Simulation summary

At the HSE06 hybrid DFT level, ReCl₅ (No. 20) shows a theoretical minimum direct band gap of 0.68 eV.

At the HSE06 hybrid DFT level, BiSb₃O₈ (No. 5) shows a theoretical minimum direct band gap of 4.00 eV.

According to r2SCAN meta-GGA, Cr₄FeLiS₈ (No. 216) has a theoretical minimum direct band gap of 0.85 eV.

According to HSE06 hybrid DFT, BrF₃ (No. 36) has a theoretical minimum direct band gap of 4.38 eV.

According to GGA-PBE, KPbLuF6 (P-6) has a theoretical minimum direct band gap of 4.71 eV.

At the r2SCAN meta-GGA level, ordered Rb₀.₅K₁.₅S (No. 99) shows a theoretical minimum direct band gap of 2.67 eV.

According to HSE06 hybrid DFT, PdBeF₆ (No. 85) has a theoretical minimum direct band gap of 2.67 eV.

At the r2SCAN+rVV10 level, CsMoCl4 (Cmcm) shows a theoretical minimum direct band gap of 1.10 eV.

At the HSE06 hybrid DFT level, cubic antiperovskite K₃OCl shows a theoretical minimum direct band gap of 2.25 eV.

According to HSE06 hybrid DFT, Hf5Sn2Se12 (C2/m) has a theoretical minimum direct band gap of 1.35 eV.

At the HSE06 hybrid DFT level, AlGeS (No. 166) shows a theoretical minimum direct band gap of 1.04 eV.

According to r2SCAN meta-GGA, AcYO₂Cl₂ (No. 46) has a theoretical minimum direct band gap of 5.55 eV.

At the HSE06 hybrid DFT level, SnPtI₆ (No. 148) shows a theoretical minimum direct band gap of 0.99 eV.

According to r2SCANh, Li₃NaSiS₄ (No. 41) has a theoretical minimum direct band gap of 4.93 eV, a mass density of 1.78 g/cm3 and a ΔE vs. competing phases of 17 meV per atom.

According to r2SCAN meta-GGA, RuTlCs₂F₆ (No. 225) has a theoretical minimum direct band gap of 0.84 eV.

At the r2SCANh level, chalcopyrite MgSiN₂ shows a theoretical minimum direct band gap of 4.99 eV, a mass density of 3.18 g/cm3 and a ΔE vs. competing phases of 34 meV per atom. In experiments on MgSiN2 (Pna21), the smallest direct gap is 6.35 eV (film, optical transmittance) and the density is 3.14 g/cm³ (ceramic, 300 K).

At the r2SCAN+U level, CrNdO₃ (No. 62) (remark: 4f levels left out) shows a theoretical minimum direct band gap of 3.00 eV. When it is measured, the optical gap is 3.1 eV (at room temperature, from a Tauc plot of absorption, on a polycrystal).

According to r2SCAN meta-GGA, CsPdF3 (I4/mcm) has a theoretical minimum direct band gap of 0.08 eV.

According to r2SCAN+U, TiCl₂ (No. 164) has a theoretical minimum direct band gap of 2.30 eV.

At the HSE06 hybrid DFT level, TlSbF₆ (No. 166) shows a theoretical minimum direct band gap of 6.40 eV, a mass density of 4.98 g/cm3 and a ΔE vs. competing phases of -183 meV per atom.

At the HSE06 hybrid DFT level, AcBa₂SbO₆ (No. 148) shows a theoretical minimum direct band gap of 5.78 eV, a mass density of 7.18 g/cm3 and a ΔE vs. competing phases of -34 meV per atom.

At the HSE06 hybrid DFT level, ordered Cs₀.₇₅Na₀.₂₅Au (No. 59) shows a theoretical minimum direct band gap of 0.85 eV.

At the HSE06 hybrid DFT level, NaBC (No. 194) shows a theoretical minimum direct band gap of 1.47 eV.

At the GGA-PBE level, Cs2PtF6 (P-3m1) shows a theoretical minimum direct band gap of 2.66 eV.

According to r2SCAN+rVV10, CdNa₂S₂ (No. 60) has a theoretical minimum direct band gap of 2.32 eV.

At the r2SCANh level, La₃BN₄ (No. 62) shows a theoretical minimum direct band gap of 1.29 eV, a mass density of 6.50 g/cm3 and a ΔE vs. competing phases of 9 meV per atom.

At the HSE06 hybrid DFT level, Sr₃TeS₂ (No. 164) shows a theoretical minimum direct band gap of 2.88 eV.

According to HSE06 hybrid DFT, KRb₂P (No. 194) has a theoretical minimum direct band gap of 0.73 eV and a mass density of 2.59 g/cm3.

According to HSE06 hybrid DFT, tetragonal TlS (No. 140) has a theoretical minimum direct band gap of 1.48 eV. When TlS (α-NaFeO2 type, R-3m) is measured, the optical gap is 1.0 eV (normal conditions, approximate, optical absorption).

At the GGA-PBE level, HfMgAg₂O₄ (No. 12) shows a theoretical minimum direct band gap of 1.85 eV.

At the HSE06 hybrid DFT level, C₃S₂Cl₄ (No. 63) shows a theoretical minimum direct band gap of 2.42 eV.

According to HSE06 hybrid DFT, TaTiLaO₆ (No. 149) has a theoretical minimum direct band gap of 5.32 eV.